DFT results

| compound | symmetry | system | method | remark | result | measured |
|---|---|---|---|---|---|---|
| elpasolite K$_{2}$NaCrF$_{6}$ | - | Co$_{Cr}$ center, 1/4 substitution | BEEF-vdW | doubtful: the moment doesn't fit the electron count, so bands are partly filled on this k-mesh | total spin magnetic moment of the cell 12.59 μ_B; largest local spin magnetic moment μ$_{spin}$ 3.042 μ_B | - |
| hexagonal MgPt$_{2}$Ga | P6$_{3}$/mmc | (10-10) surface plane, 11.0 Å slab | rev-vdW-DF2 | - | workfunction 4.69 eV | - |
| trigonal KIrS$_{2}$ | P-3m1 | (11-20) surface plane, 14.7 Å slab | HSE06 | - | calculated direct gap E$_{g}$,dir 1.505 eV | - |
| monoclinic Mg$_{8}$Rh$_{2}$Au | C2/m | - | MACE-MPA-0 (machine-learned potential) | - | average volume per atom 18.5 Å3/atom | - |
| hexagonal HfZr$_{5}$N$_{6}$ | P-62m | - | r2SCAN | - | D$_{calc}$ 7.562 g/cm3; ⟨d$_{NN}$⟩ 2.201 Å; a-axis lattice constant 5.464 Å; c 6.103 Å; average bond length from Zr to its 3 closest atoms 2.246 Å; average bond length from Hf to its 3 closest atoms 2.138 Å | - |
| ScNbO4 | Cmmm | - | B3LYP | - | calculated band gap 3.94 eV | ScNbO4 (monoclinic wolframite-type, P2/c): band gap = 4.8 eV (powder, UV-vis diffuse reflectance) |
| rhombohedral PbCdSeTe | R3m | neutral Se$_{Pb}$ center, 28-atom supercell, elemental reference states | MS1 | doubtful: it includes the strain energy of another functional's geometry | formation energy E$_{f}$ 1.75 eV | - |
| trigonal GaB$_{5}$P$_{6}$ | P3m1 | - | PBEsol | - | elastic constant C$_{33}$ 404.7 GPa; elastic constant C$_{44}$ 100.3 GPa; VRH Poisson's ratio 0.187; H$_{V}$ (empirical estimate) 16.97 GPa | - |
| Mg3Ag2Ga4Al2 | P-3m1 | - | PBEsol | - | average DOS within approximately ±0.4 eV of the Fermi level 0.281 states/eV per atom | - |
| rhombohedral PtTe | R-3m | S$_{Te}$ center, 1/14 substitution | rVV10 | - | average DOS within approximately ±0.4 eV of the Fermi level 0.503 states/eV per atom | - |
| monoclinic strontium molybdate | P2$_{1}$/c | (001) surface plane, 10.5 Å slab | HISS | - | VBM depth below vacuum 9.06 eV | - |
| Ba₂AuN (barium gold nitride) | R3̄m, rhombohedral | (112̄0) surface, 14.0 Å film | WC | - | calculated band gap 0.47 eV | - |
| 2H-tungsten ditelluride | P6$_{3}$/mmc | Zn$_{W}$ center, 1/8 substitution | rVV10 | doubtful: the moment doesn't fit the electron count, so bands are partly filled on this k-mesh | total spin magnetic moment of the cell 1.556 μ_B; largest local spin magnetic moment μ$_{spin}$ 0.321 μ_B | - |
| trigonal Ti$_{2}$Ni$_{3}$Cu | P-3m1 | neutral Ni$_{Ti}$ center, 36-atom supercell, elemental reference states | vdW-DF2 | doubtful: it includes the strain energy of another functional's geometry | formation energy E$_{f}$ -0.28 eV | - |
| rhombohedral uranyl fluoride | R-3m | isolated sheet, 4L | r2SCAN | - | calculated band gap 2.73 eV | - |
| monoclinic In$_{2}$HfSe$_{3}$ | P2$_{1}$/m | isolated sheet, 2L | LDA | doubtful: the gap is so narrow that the bands may be inverted | hole effective mass (harmonic mean over directions) 0.537 mₑ | - |
| Hf2Ge | I4/mcm | (101) surface, 6.1 Å film | PBEsol | - | workfunction 3.52 eV | - |
| AuAg5In2 | Pbam | - | HSE06 | - | average DOS within approximately ±0.4 eV of the Fermi level 0.246 states/eV per atom | - |
| KOsOCl4 | - | Cs substituting for K in a sheet, 1 in 4 | PBEsol | doubtful | total spin magnetic moment of the cell 2.658 μ_B | - |
| Ni8Zn5HgGe2 | Cmmm | - | PBEsol | - | average DOS within approximately ±0.4 eV of the Fermi level 0.499 states/eV per atom | - |
| ZrBi | P4/nmm | neutral Bi interstitial, 32-atom cell, Zr-rich | PBEsol | - | formation energy E$_{f}$ 5.86 eV | - |
| hexagonal CaMg$_{14}$Hf | P-6m2 | - | r2SCAN | - | average DOS within approximately ±0.4 eV of the Fermi level 0.519 states/eV per atom | - |
| hexagonal Sc$_{2}$TiZn$_{6}$ | P6/mmm | - | PBEsol | - | average volume per atom 15.9 Å3/atom | - |
| orthorhombic TaNbGe | Pnma | Si$_{Ge}$ center, 1/8 substitution | PBEsol | - | average DOS within approximately ±0.4 eV of the Fermi level 0.394 states/eV per atom | - |